DFT results

When TaRuS4 (P21/c) is calculated with r2SCAN meta-GGA, the a is 5.933 Å, the b is 5.819 Å, the lattice parameter c is 5.865 Å, the ρ is 6.730 g cm⁻³, the average nearest-neighbor distance ⟨dNN⟩ is 2.383 Å and the interaxial angle β in the conventional cell is 90.64 degrees.
We ran r2SCAN meta-GGA on rhombohedral BiFeO3 (at 8 GPa) and found that its a is 5.502 Å, its lattice parameter c is 13.39 Å, its ρ is 8.878 g cm⁻³, its average nearest-neighbor distance ⟨dNN⟩ is 2.007 Å, its d_min(Bi–first shell) is 2.316 Å and its change in cell volume is -5.745 %. In experiments on BiFeO3 (R3c) at ambient pressure, the density is 8.39 g/cm³ (polycrystal, X-ray). In experiments on BiFeO3 (R3c) at ambient pressure, a = 5.572, c = 13.835 Å (10 K, diffraction).
When MoBr3 (P63/mcm) is calculated with PBE+D3(BJ), the a is 6.585 Å, the lattice parameter c is 5.963 Å, the ρ is 4.979 g cm⁻³, the average nearest-neighbor distance ⟨dNN⟩ is 2.583 Å, the d_min(Mo–first shell) is 2.583 Å and the longest Mo–neighbour distance in the first coordination sphere is 2.583 Å. In experiments on MoBr3 (P63/mcm), the density is 4.89 g/cm³ (hexagonal, 298 K).
We ran DFT (PBEsol) on PtPdGe2 (P21/m) (-3% uniaxial strain along [010]) and found that its a is 5.816 Å, its b is 3.535 Å, its lattice parameter c is 6.196 Å, its ρ is 11.65 g cm⁻³, its average nearest-neighbor distance ⟨dNN⟩ is 2.492 Å and its d_min(Pd–first shell) is 2.486 Å.
When D019 V3Sn (P63/mmc) is calculated with r2SCAN meta-GGA, the a is 5.619 Å, the lattice parameter c is 4.506 Å, the ρ is 7.319 g cm⁻³, the average nearest-neighbor distance ⟨dNN⟩ is 2.599 Å, the d_min(Sn–first shell) is 2.814 Å and the longest Sn–neighbour distance in the first coordination sphere is 2.874 Å. When it is measured, a = 5.694, c = 4.555 Å (diffraction).
When KCu2PBr (I4mm) (at 2 GPa) is calculated with DFT (PBE), the a is 3.809 Å, the ρ is 4.353 g cm⁻³, the average nearest-neighbor distance ⟨dNN⟩ is 2.590 Å and the average distance from the Cu site to its 2 nearest neighbors is 2.256 Å.
We ran rev-vdW-DF2 on PbMgSSe (Pm) (at 2 GPa) and found that its a is 4.078 Å, its b is 4.059 Å, its lattice parameter c is 11.46 Å, its ρ is 5.996 g cm⁻³, its average nearest-neighbor distance ⟨dNN⟩ is 2.749 Å and its d_min(Mg–first shell) is 2.593 Å.
When PbCd2I6 (R3m) is calculated with PBE+D3(BJ), the a is 4.323 Å, the lattice parameter c is 62.26 Å, the ρ is 5.901 g cm⁻³ and the average nearest-neighbor distance ⟨dNN⟩ is 3.082 Å.
When YSc2AlN4 (I-4m2) (-0.75% biaxial strain in the (001) plane) is calculated with DFT (PBEsol), the a is 4.510 Å, the lattice parameter c is 8.941 Å, the ρ is 4.782 g cm⁻³, the average nearest-neighbor distance ⟨dNN⟩ is 2.179 Å, the d_min(Sc–first shell) is 2.165 Å and the longest Sc–neighbour distance in the first coordination sphere is 2.329 Å.
When W6MoN7 (P-6m2) is calculated with DFT (PBEsol), the a is 2.843 Å, the lattice parameter c is 20.09 Å, the ρ is 15.32 g cm⁻³, the average nearest-neighbor distance ⟨dNN⟩ is 2.170 Å, the d_min(N–first shell) is 2.139 Å and the longest N–neighbour distance in the first coordination sphere is 2.215 Å.
When TaMoSe3Te (P3m1) is calculated with rVV10, the a is 3.488 Å, the lattice parameter c is 13.29 Å, the ρ is 7.604 g cm⁻³ and the average nearest-neighbor distance ⟨dNN⟩ is 2.637 Å.
When NiCu2Zn (P4/mmm) (+0.8% uniaxial strain along [110]) is calculated with DFT (PBE), the a is 3.622 Å, the lattice parameter c is 3.688 Å, the ρ is 8.621 g cm⁻³, the average nearest-neighbor distance ⟨dNN⟩ is 2.552 Å, the d_min(Cu–first shell) is 2.552 Å and the longest Cu–neighbour distance in the first coordination sphere is 2.585 Å. Measurements on unstrained NiCu2Zn (P4/mmm) find a = 3.635, c = 3.635 Å.
We ran DFT (PBEsol) on SrAl2TiO6 (R32) (at 12 GPa) and found that its a is 5.104 Å, its lattice parameter c is 12.55 Å, its ρ is 5.023 g cm⁻³, its average nearest-neighbor distance ⟨dNN⟩ is 1.888 Å and its average distance from the Ti site to its 3 nearest neighbors is 1.896 Å.
When WMo3Te8 (Pm) (+2% biaxial strain in the (001) plane) is calculated with PBE+D3(BJ), the a is 6.432 Å, the b is 3.538 Å, the lattice parameter c is 13.03 Å, the ρ is 8.379 g cm⁻³, the average nearest-neighbor distance ⟨dNN⟩ is 2.731 Å and the d_min(W–first shell) is 2.698 Å.
When low quartz (SiO2) (+1.2% biaxial strain in the (0001) plane) is calculated with DFT (PBEsol), the a is 5.018 Å, the lattice parameter c is 5.445 Å, the ρ is 2.521 g cm⁻³, the average nearest-neighbor distance ⟨dNN⟩ is 1.621 Å, the d_min(O–first shell) is 1.621 Å and the longest O–neighbour distance in the first coordination sphere is 1.624 Å. In experiments on unstrained SiO2 (α-quartz, P3121), a = 4.914, c = 5.406 Å (300 K). In experiments on unstrained SiO2 (β-quartz (low-temperature form, trigonal), P3121), the density is 2.65 g/cm³ (293 K).
We ran DFT (PBE) on CoPd2NiGe4 (Pm) (-1.5% biaxial strain in the (001) plane) and found that its a is 5.529 Å, its b is 3.395 Å, its lattice parameter c is 6.283 Å, its ρ is 8.742 g cm⁻³, its average nearest-neighbor distance ⟨dNN⟩ is 2.400 Å and its d_min(Pd–first shell) is 2.462 Å.